DFT results

Formula; Symmetry; Case; Method; Result; experiment
MnFeTe₂; P4̄m2; -; rVV10; polycrystalline Poisson's ratio ν (Hill average) 0.268; -
Cs₂KCo₃Se₆; C2/m; +2.4% biaxial strain in the (100) plane; GGA-PBEsol; lowest optical phonon frequency at Γ (imaginary shown as negative) 41.04 1/cm; -
HfV2WO10; P4; -; PET-OMat-S (machine-learned potential); "elastic stiffness constant C44 33.38 GPa; polycrystalline Poisson's ratio ν (Hill average) 0.291; v_L (polycrystal) 5.596 km/s; polycrystalline shear wave velocity 3.038 km/s; Debye temperature (elastic) 418.9 K"; -
BaCaZn₂Ga₂; P3̄m1; -; GGA-PBEsol; incompressibility 47 GPa; -
CsMgZnBO₃Br₂; R3; -; HSE; calculated band-gap energy 5.5 eV; -
In₂O₃; Pnnm; -; GGA-PBEsol; "polycrystalline shear modulus in the Voigt-Reuss-Hill approximation 18.94 GPa; Young's modulus (Voigt–Reuss–Hill average) 53.81 GPa; polycrystalline Poisson's ratio ν (Hill average) 0.421; v_L (polycrystal) 5.159 km/s; polycrystalline shear wave velocity 1.907 km/s"; In2O3 (phase not stated): Young's modulus = 160.03 GPa (film, 298 K, crystallised by plasma bombardment at -800 V bias, on glass, 30 nm indentation depth, nanoindentation)
Xe; P63/mmc; -; HSE06+D3; calculated minimum direct band gap 7.382 eV; Xe (Fm-3m): band gap = 9.28 eV (experimental value quoted from Haensel et al.)
Ag8Ge; I4/mmm; -; SevenNet-0 (machine-learned potential); "polycrystalline shear modulus in the Voigt-Reuss-Hill approximation 12.94 GPa; Young's modulus (Voigt–Reuss–Hill average) 37.03 GPa; elastic stiffness constant C11 110.7 GPa; elastic stiffness constant C12 76.34 GPa; elastic stiffness constant C13 81.69 GPa; elastic stiffness constant C33 103.2 GPa"; -